LAK predicts that CaMg2 (P63/mmc) has a formation enthalpy of -0.1 eV per atom. Measurements on CaMg2 (P63/mmc) find a formation enthalpy of -39.3 kJ/mol, or -0.136 eV/atom.
HSE06 hybrid DFT predicts that C15 Al₂Lu has a formation enthalpy of -0.5 eV per atom.
vdW-DF-cx predicts that YVO4 (I41/amd) (remark: without LO-TO splitting) has a highest optical phonon frequency at Γ of 894 cm⁻¹. In experiments on it, the highest zone-centre phonon is 890 cm⁻¹ (spontaneous Raman).
SCAN gives thiospinel Rh₂CuS₄ a magnetic moment of 0.0 μB/atom.